DFT results

rev-vdW-DF2 gives Ba2YCu4O8 (Cmmm) an isotropic shear modulus of 45.0 GPa, an isotropic Young's modulus of 119 GPa, an isotropic Poisson's ratio of 0.328, an elastic constant C11 of 255 GPa, an elastic constant C12 of 79.3 GPa and an elastic constant C13 of 109 GPa.

BLYP predicts that sphene (CaTiSiO5) (C2/c) has an isotropic shear modulus of 71.2 GPa, an isotropic Young's modulus of 177 GPa, an isotropic Poisson's ratio of 0.246, an elastic constant C11 of 158 GPa, an elastic constant C12 of 71.7 GPa and an elastic constant C13 of 57.1 GPa.

RPBE gives trippkeite (CuAs2O4) (remark: it relaxed far from the starting structure) an isotropic shear modulus of 3.96 GPa, an isotropic Young's modulus of 9.83 GPa, an isotropic Poisson's ratio of 0.243, an elastic constant C11 of 2.1 GPa, an elastic constant C12 of 0.8 GPa and an elastic constant C13 of 0.7 GPa.

revTPSS gives KF (Fm-3m) an isotropic shear modulus of 16.7 GPa, an isotropic Young's modulus of 41.9 GPa, an isotropic Poisson's ratio of 0.256, an elastic constant C11 of 58.9 GPa, an elastic constant C12 of 13.4 GPa and an elastic constant C13 of 13.4 GPa. As measured, it has a shear modulus of 16.4 GPa (single crystal, Voigt-Reuss-Hill average of single-crystal constants), a Young's modulus of 41 GPa, a Poisson's ratio of 0.275 (NaCl structure, polycrystal, 298 K, Voigt-Reuss-Hill average of single-crystal constants, from single-crystal elastic constants), a C11 of 65.6 GPa (NaCl type, single crystal, 298 K) and a C12 of 14.6 GPa (NaCl type, single crystal, 298 K).